Computed values

compound	space group	system	functional	remark	result	measured
MgZr4Zn	P4/mmm	(110) surface, 4.4 Å film	PBEsol	-	density of states within about 0.2 eV of the Fermi level 1.373 states/eV per atom	-
LaAgCu	C2/m, #12	-	HSE06	doubtful: it includes the strain energy of another functional's geometry	formation energy -0.2 eV/atom	-
ScPd6Ga2	C2/m, #12	-	rev-vdW-DF2	-	calculated band gap 0.0 eV	-
MgPb3S3Se (010) surface	Cm, #8	slab thickness = 8.2 Å	HSE06	-	mean distance to the nearest neighbour 2.611 Å; distance between the film's outermost nuclei 7.063 Å; shortest distance between two atoms 2.473 Å	-
SrAu2Ge2	Cmme, #67	germanium-site arsenic (As_Ge) (4-fold site), substituted fraction x = 1/12	r²SCAN+SOC	-	density of states within about 0.4 eV of the Fermi level 0.373 states/eV per atom	-
SrIn6Ga2	P4/mmm	-	HSE06	-	density of states within about 0.4 eV of the Fermi level 0.382 states/eV per atom	-
WMo2Ge4Si2 (110) surface	Fmm2, #42	slab thickness = 8.0 Å	LDA	-	calculated band gap 0.0 eV	-
Zn3WN4	I-42m, #121	nitrogen-site phosphorus (P_N), substituted fraction x = 1/16	DD-RSH-CAM	-	calculated widest gap near the Fermi level 2.607 eV; calculated gap between filled and empty levels 2.607 eV	undoped Zn3WN4 (Pmn21): band gap = 4.0 eV (powder, diffuse reflectance)
Mg2MnNi3	P63/mmc, #194	neutral manganese on the nickel site (Mn_Ni), supercell size: 36 atoms	HSE06	-	density of states within about 0.4 eV of the Fermi level 0.361 states/eV per atom; spin polarisation near the Fermi level -13.85 %; net spin moment of the cell 32.47 μB; largest spin moment on one atom 4.024 μB	-
TaRh2Al (100) surface	I4/mmm, #139	slab thickness = 4.0 Å	HSE06	-	calculated band gap 0.0 eV	-
Cs4AuBr3	Cmmm, #65	neutral gold vacancy (V_Au), 32-atom supercell, elemental reference states	PBEsol	-	formation energy 0.4 eV	-
Ba2ScHfO6	Fm-3m, #225	neutral oxygen vacancy (V_O), supercell size: 30 atoms	r²SCAN	-	density of states within about 0.4 eV of the Fermi level 0.477 states/eV per atom	-